First-principles data

Ru7Ga3 (space group C2/m); DFT (PBEsol); volume 13.6 Å³ per atom
Nb3AlN2 (space group P6_3/mmc), -3% biaxial strain in the (0001) plane; r2SCAN+SOC; volume 12.9 Å³ per atom
La3Pd4Pb4 (space group Immm); DFT (PBEsol); volume 24.4 Å³ per atom
SnPt3S8 (space group C2/m); r2SCAN+rVV10; volume 19.9 Å³ per atom
Ca2LaPt2PdSn3 (space group Amm2); DFT (PBEsol); volume 22.1 Å³ per atom
LaRuAuGa2 (space group P4/nmm); HSE06 hybrid DFT; volume 20.0 Å³ per atom
Li2Ga2O3Te (space group C2); HSE06 hybrid DFT; volume 17.3 Å³ per atom
YNbS4 (space group C2/c); DFT (PBEsol); volume 20.8 Å³ per atom
Mg5ZnSe3Te3 (space group P3m1), -0.75% biaxial strain in the (11-20) plane; r2SCAN meta-GGA; volume 28.8 Å³ per atom
Mg6Pd8PbAs (space group P2/m); PET-OMAD-S (machine-learned potential); volume 16.0 Å³ per atom
Sc2PBi (space group P63/mmc); optB88-vdW; volume 22.5 Å³ per atom
Ga5AlAs4Sb2 (space group P3m1), +1.2% biaxial strain in the (0001) plane; DFT (PBEsol); volume 25.2 Å³ per atom
HgTe (mercuric telluride) (space group P6_422); SevenNet-l3i5 (machine-learned potential); volume 33.1 Å³ per atom; vs lab value: HgTe (F-43m): volume 33.50 Å³/atom (diffraction)
CdSnAs2 (cadmium tin arsenide) (space group Ama2); r2SCAN meta-GGA; volume 28.5 Å³ per atom
WTi2Mo2C5 (space group R3m), -3.6% biaxial strain in the (0001) plane; r2SCAN meta-GGA; volume 9.9 Å³ per atom
C20H8N2S4 (space group P2_1), at 4.5 GPa; PET-OMAD-S+D3(BJ) (machine-learned potential); volume 9.5 Å³ per atom; vs lab value: C20H8N2S4 (P21) at ambient pressure: volume 12.16 Å³/atom (298 K, diffraction)
La2Li3AlSn4 (space group P-4m2); DFT-LDA; volume 21.9 Å³ per atom
SiHI3 (space group P6_3), at 2 GPa; HSE06+D3; volume 31.6 Å³ per atom
Pt8AgAu (space group P2/m); EAM (force field); volume 15.3 Å³ per atom
C7H5Br2NO2 (space group P-1); rVV10; volume 12.0 Å³ per atom; vs lab value: volume 12.35 Å³/atom (293 K, diffraction)
CeRu2P2 (space group I4/mmm); r2SCAN meta-GGA; volume 16.0 Å³ per atom
In2Ga2N3As (space group R3m); PET-OMAD-S (machine-learned potential); volume 16.0 Å³ per atom
ordered Mg3PdAl0.5Ga0.5 (space group Pmm2), -1% uniaxial strain along [010]; HSE12s; volume 19.1 Å³ per atom
ordered In0.5Al0.5BAs2 (space group I-42m); DFT (PBEsol); volume 19.0 Å³ per atom